| Formula | Symmetry | Case | Method | Remark | Highest optical phonon frequency at Γ [cm^-1] | measured |
|---|---|---|---|---|---|---|
| Al2B5N6P | R3m | - | PET-MAD-S 1.6 (machine-learned potential) | without LO-TO splitting | 1211 | - |
| ordered GaTe0.25Se0.25S0.5 | Cm | (100)-plane biaxial strain: +2%, cell clamped out of plane | r²SCAN+D3(BJ) | without LO-TO splitting | 331 | - |
| AgBSe2 | Cc | at 8 GPa | DFT-PBEsol | without LO-TO splitting | 668 | - |
| As2Ga4NSb | I-42m | P = 1.5 GPa | DFT-HSE06 | without LO-TO splitting | 551 | - |
| MoNiCu2 | P4mm | - | PET-OMat-S (machine-learned potential) | without LO-TO splitting | 255 | - |
| BiK2S3SeY | Pm | - | PET-OMAD-S (machine-learned potential) | without LO-TO splitting | 246 | - |
| AgCu | Pmmn | - | DFT-r2SCAN | without LO-TO splitting | 203 | - |
| Hg2MgTe3 | Imm2 | P = 2 GPa | PET-OMat-S (machine-learned potential) | without LO-TO splitting | 257 | - |
| Ba3S4Sn | Pmm2 | P = 4 GPa | DFT-r2SCAN | without LO-TO splitting | 276 | - |
| ordered In1.5Ga0.5S1.5Se1.5 | R3 | (0001)-plane biaxial strain: -3%, cell clamped out of plane | DFT-PBEsol | without LO-TO splitting | 319 | - |
| half-Heusler titanium cobalt antimonide | - | +2.4% (001) biaxial strain | DFT-PBEsol | without LO-TO splitting | 263 | unstrained TiCoSb (half-Heusler, F-43m): highest zone-centre phonon = 264 cm⁻¹ (300 K, Raman spectroscopy) |
| NbS2Te2W | P-6m2 | - | rVV10 | without LO-TO splitting | 353 | - |